Calculated properties

Crystal  Symmetry  Case  lab value  Method  Remark  Calculated minimum direct band gap [eV]
KAsSe2  Cc  -  -  revPBE  -  1.77
chalcopyrite LiInTe2  I-42d  on the r2SCAN+rVV10 structure  band gap 1.46 eV (chalcopyrite)  an optimally tuned hybrid with spin-orbit coupling  -  2.52
wurtzite-stannite CdLi2GeS4  -  on the r2SCAN structure  optical gap 3.15 eV (powder, direct, diffuse reflectance)  DD-RSH-CAM with spin-orbit coupling  -  4.31
trigonal tellurium  #152  on the r2SCAN+rVV10 structure  band gap 0.33 eV (single crystal, 10 K, absorption edge fitted with exciton theory)  QSGW with the vertex  -  0.59
Bi2Cs3I6Cl3  #164  on the r2SCAN+rVV10 structure  band gap 2.07 eV  r2SCAN0  -  3.51
Hg3Cs2I8  #8  -  -  DFT (LDA)  -  1.49
δ-Er2S3  P21/m  on the r2SCAN structure  band gap 2.58 eV (monoclinic, single crystal)  r2SCANh  4f levels left out  2.37
γ-cuprous bromide  #216  -  band gap 2.91 eV (γ, 298 K, direct)  optB86b-vdW  -  0.44
orthorhombic palladium diselenide  #61  -  -  HSEsol  -  1.55
Ba3Zr2S7  P42/mnm  on the r2SCAN+rVV10 structure  band gap 1.28 eV (single crystal, 295 K, photoluminescence peak)  DD-RSH-CAM with spin-orbit coupling  -  1.96
TbMnO3  Pnma  -  smallest direct gap 1.7 eV (single crystal, 295 K, ellipsometry)  PBE0  4f levels left out  3.88
rock-salt NaCl  Fm-3m  -  band gap 8.6 eV (298 K)  DFT-PBE  -  5.00
orthorhombic SiSe2  Ibam  on the r2SCAN+rVV10 structure  -  PBE0  -  3.57
VPbO3Cl  #62  -  band gap 2.25 eV (powder, diffuse reflectance)  HSE06+D3  -  3.39
rutile stannic oxide  -  on the r2SCAN structure  band gap 3.5 eV (rutile)  QSGW  -  4.62
cubic Sc2O3  Ia-3  -  band gap 6.3 eV (bixbyite)  BLYP  -  3.84